Calculated properties

DFT (PBE) run on K₂HgO₂ (potassium mercury oxide) (I4/mmm, tetragonal), -3% (110) biaxial strain finished: V/N = 20.8 Å³/atom; vs lab value: unstrained K2HgO2 (I4/mmm): volume = 21.47 Å³/atom (diffraction)
DFT (r2SCAN) run on Zr₂NbWC₄ (zirconium niobium tungsten carbide) (C2/m, monoclinic) finished: density of states within about 0.2 eV of the Fermi energy = 0.322 states/eV per atom